Computed values

KNpO2(NO3)3 (C2/c, no. 15); r²SCAN; shear modulus 4.6 GPa; Young's modulus 12.6 GPa; Poisson ratio 0.36; density 3.59 g/cm³; hydrostatic bulk modulus 13.7 GPa; universal anisotropy index 2.4
HfPdSb (Pnma, no. 62); r²SCAN; shear modulus 25.7 GPa; Young's modulus 72.7 GPa; Poisson ratio 0.41; density 11.6 g/cm³; hydrostatic bulk modulus 141 GPa; universal anisotropy index 1.8
Sr2Zn3AlSn4 (P-4m2, no. 115); r²SCAN; shear modulus 21.6 GPa; Young's modulus 57.2 GPa; Poisson ratio 0.32; density 5.85 g/cm³; hydrostatic bulk modulus 53.1 GPa; universal anisotropy index 3.5
HgCd3Te4 (I-42m); r2SCAN+rVV10; shear modulus 13.5 GPa; Young's modulus 36.7 GPa; Poisson ratio 0.36; density 6.28 g/cm³; hydrostatic bulk modulus 42.8 GPa; universal anisotropy index 1.1
ZnMnIrO6 (P-31c, no. 163); r2SCAN+U; shear modulus 69.2 GPa; Young's modulus 181 GPa; Poisson ratio 0.31; density 7.23 g/cm³; hydrostatic bulk modulus 147 GPa; universal anisotropy index 0.88
Ca4AlSn3 (Pmm2, no. 25); r²SCAN; shear modulus 28.0 GPa; Young's modulus 68.6 GPa; Poisson ratio 0.22; density 3.77 g/cm³; hydrostatic bulk modulus 41.3 GPa; universal anisotropy index 0.28
Sr3Ga8Ti3O20 (P-1, no. 2); r2SCAN+U; shear modulus 43.9 GPa; Young's modulus 114 GPa; Poisson ratio 0.30; density 4.75 g/cm³; hydrostatic bulk modulus 88.5 GPa; universal anisotropy index 0.61
NaBa4Al2B8O18Cl3 (P42nm); r²SCAN; shear modulus 37.3 GPa; Young's modulus 93.3 GPa; Poisson ratio 0.25; density 3.66 g/cm³; hydrostatic bulk modulus 62.1 GPa; universal anisotropy index 0.89
Ca3GaSn3 (C2/m); r²SCAN; shear modulus 19.6 GPa; Young's modulus 51.1 GPa; Poisson ratio 0.30; density 4.64 g/cm³; hydrostatic bulk modulus 43.4 GPa; universal anisotropy index 1.9
PdTe2 (palladium ditelluride) (Pnma, no. 62); r2SCAN+rVV10; shear modulus 28.7 GPa; Young's modulus 75.7 GPa; Poisson ratio 0.32; density 8.05 g/cm³; hydrostatic bulk modulus 68.8 GPa; universal anisotropy index 0.19 [experiment: PdTe2 (Cd(OH)2 (C6) type, P-3m1): density = 8.3 g/cm³ (single crystal, X-ray density); PdTe2 (trigonal layered CdI2-type, P-3m1): bulk modulus = 62.9 GPa (powder, 300 K, high-pressure XRD)]
Fe2CoAl (Pmmm); r²SCAN; shear modulus 72.8 GPa; Young's modulus 190 GPa; Poisson ratio 0.30; density 6.96 g/cm³; hydrostatic bulk modulus 161 GPa; universal anisotropy index 5.4
BiInSnO6 (P42nm, no. 102); r²SCAN; shear modulus 76.1 GPa; Young's modulus 199 GPa; Poisson ratio 0.31; density 7.70 g/cm³; hydrostatic bulk modulus 171 GPa; universal anisotropy index 2.0